First-principles data

1. Cd3Hg3SeTe5 in Cm, S incorporated on the Te sublattice (site 4 of 5), 20% S: HSE06 calculated widest gap in the density of states around EF 0.489 eV, calculated gap between the highest occupied and lowest unoccupied levels 0.489 eV
2. BaAg2SiSTe3 in Cm, Sb incorporated on the Si sublattice, 1 in 4: TASK calculated widest gap in the density of states around EF 1.016 eV, calculated gap between the highest occupied and lowest unoccupied levels 0.000 eV
3. SnGe2Se2Te in P3m1, Bi incorporated on the Ge sublattice (site 2 of 4), 1 in 12: EV93 calculated widest gap in the density of states around EF 0.311 eV, calculated gap between the highest occupied and lowest unoccupied levels 0.000 eV
4. In3GaSeS3 in Pm: r²SCAN calculated widest gap in the density of states around EF 1.842 eV, calculated gap between the highest occupied and lowest unoccupied levels 1.842 eV
5. Sr8Zn6SF27 in P-6: r²SCAN calculated widest gap in the density of states around EF 3.808 eV, calculated gap between the highest occupied and lowest unoccupied levels 1.210 eV
6. ZnSnPSb in Cc, Ge incorporated on the P sublattice, 1 in 8: HSE06 calculated widest gap in the density of states around EF 0.585 eV, calculated gap between the highest occupied and lowest unoccupied levels 0.000 eV
7. HfGeO4 in I41/a, Ru substituting for Hf, 25% Ru: WC (remark: doubtful) calculated widest gap in the density of states around EF 0.691 eV
8. Cu2HgSiS4 in Pmn21, Ge substituting for Hg, 1 in 4: r²SCAN calculated widest gap in the density of states around EF 0.937 eV, calculated gap between the highest occupied and lowest unoccupied levels 0.937 eV
9. calcium orthovanadate in C2/m, Au incorporated on the vanadium sublattice, 1 in 8: DD-r2SCANH (remark: doubtful) calculated widest gap in the density of states around EF 3.097 eV [measured: undoped Ca3V2O8 (R3c): band gap 3.55 eV (powder, UV-vis diffuse reflectance)]
10. Cu2InAlO4 in P2/m, Cl substituting for O (next to 1 Al, 1 Cu and 2 In), 1 in 16: PBEsol calculated widest gap in the density of states around EF 0.773 eV, calculated gap between the highest occupied and lowest unoccupied levels 0.000 eV
11. W4STe7 in Cm, Cl incorporated on the Te sublattice (site 2 of 7), 1 in 14: r2SCAN+rVV10 calculated widest gap in the density of states around EF 0.305 eV, calculated gap between the highest occupied and lowest unoccupied levels 0.000 eV
12. M-yttrium tantalate in C2/c, Ir incorporated on the Y sublattice, 1 in 4: HSE06 calculated widest gap in the density of states around EF 3.360 eV, calculated gap between the highest occupied and lowest unoccupied levels 3.360 eV [measured: undoped YTaO4 (C2/c): optical gap 5.0 eV (single crystal, absorption edge from Tauc plots of polarized transmittance)]
13. Ag4TeO4S in P2_13, Sn incorporated on the S sublattice, 1 in 4: r2SCAN+D3(BJ)-ATM calculated widest gap in the density of states around EF 0.833 eV, calculated gap between the highest occupied and lowest unoccupied levels 0.000 eV
14. In6GaAs7 in P1, Te incorporated on the As sublattice (site 3 of 4), 1 in 14: LAK calculated widest gap in the density of states around EF 0.489 eV, calculated gap between the highest occupied and lowest unoccupied levels 0.000 eV
15. cadmium(II) oxide in I4/m, neutral O vacancy, 24-atom cell: MGGAC calculated widest gap in the density of states around EF 1.407 eV, calculated gap between the highest occupied and lowest unoccupied levels 1.407 eV [measured: undoped CdO (Fm-3m): optical gap 2.5 eV (direct)]
16. Ga7AlSb8 in Pmm2: r2SCAN+D3(BJ)-ATM+SOC calculated widest gap in the density of states around EF 0.299 eV, calculated gap between the highest occupied and lowest unoccupied levels 0.299 eV
17. MgZn7O8 in C2/m: r²SCAN calculated widest gap in the density of states around EF 1.868 eV, calculated gap between the highest occupied and lowest unoccupied levels 1.868 eV
18. YCuS2 in P2_1/c, Ca incorporated on the Y sublattice, 1 in 8: optPBE-vdW calculated widest gap in the density of states around EF 1.371 eV, calculated gap between the highest occupied and lowest unoccupied levels 0.000 eV
19. GaAlAsSb in Cm, Zn incorporated on the Ga sublattice (site 1 of 3), 1 in 9: r2SCAN+D3(BJ) calculated widest gap in the density of states around EF 0.863 eV, calculated gap between the highest occupied and lowest unoccupied levels 0.000 eV
20. Sn2TeS6 in P-31m: HSE06+D3(BJ) calculated widest gap in the density of states around EF 1.396 eV, calculated gap between the highest occupied and lowest unoccupied levels 1.396 eV
21. Zn4SSe2Te in I-4, neutral Se vacancy (site 1 of 2), 32-atom cell: SCAN calculated widest gap in the density of states around EF 1.320 eV, calculated gap between the highest occupied and lowest unoccupied levels 1.320 eV
22. MgAg2InF7 weberite, Tl incorporated on the In sublattice, 1 in 4: PBEsol calculated widest gap in the density of states around EF 0.859 eV, calculated gap between the highest occupied and lowest unoccupied levels 0.859 eV
23. calcium metavanadate in C2/m: LDA calculated widest gap in the density of states around EF 2.773 eV, calculated gap between the highest occupied and lowest unoccupied levels 2.773 eV
24. InAlP2 in Aem2, neutral P vacancy (next to 2 Al and 2 In), 32-atom cell: optB88-vdW calculated widest gap in the density of states around EF 0.572 eV, calculated gap between the highest occupied and lowest unoccupied levels 0.000 eV [measured: In0.5Al0.5P (zincblende random alloy, F-43m): smallest direct gap 2.6 eV (film, low-temperature optical absorption)]
25. BaTlAs in P3m1, Zn incorporated on the Tl sublattice, 1 in 9: HSE06 (remark: doubtful) calculated widest gap in the density of states around EF 0.348 eV
26. Sn2ZnO3 in Pmn2_1, neutral Zn vacancy, 24-atom cell: HSE06 calculated widest gap in the density of states around EF 0.336 eV, calculated gap between the highest occupied and lowest unoccupied levels 0.000 eV
27. Hg3Zn4Te7 in Cm, Ag incorporated on the Zn sublattice (site 1 of 4), 1 in 12: TM calculated widest gap in the density of states around EF 0.235 eV, calculated gap between the highest occupied and lowest unoccupied levels 0.000 eV
28. In2AlP3 in P3m1: r2SCAN+D3(BJ) calculated widest gap in the density of states around EF 1.664 eV, calculated gap between the highest occupied and lowest unoccupied levels 1.664 eV
29. HfGe3Si2N8 in R3m, neutral Si vacancy (6-fold site), 28-atom cell: PBEsol (remark: doubtful: the moment doesn't fit the electron count, so bands are partly filled on this k-mesh) calculated widest gap in the density of states around EF 1.548 eV, calculated gap between the highest occupied and lowest unoccupied levels 0.000 eV
30. strontium orthogermanate in P2_1/c, H incorporated on the O sublattice (site 3 of 4), 1 in 16: PBEsol calculated widest gap in the density of states around EF 2.428 eV, calculated gap between the highest occupied and lowest unoccupied levels 0.446 eV
31. RbLaTl2I6 in R3: PBEsol calculated widest gap in the density of states around EF 2.674 eV, calculated gap between the highest occupied and lowest unoccupied levels 2.674 eV
32. K2NiF4-type strontium orthotitanate: HSE06 calculated widest gap in the density of states around EF 3.499 eV, calculated gap between the highest occupied and lowest unoccupied levels 3.499 eV [measured: band gap 3.5 eV (powder, UV-Vis against BaSO4)]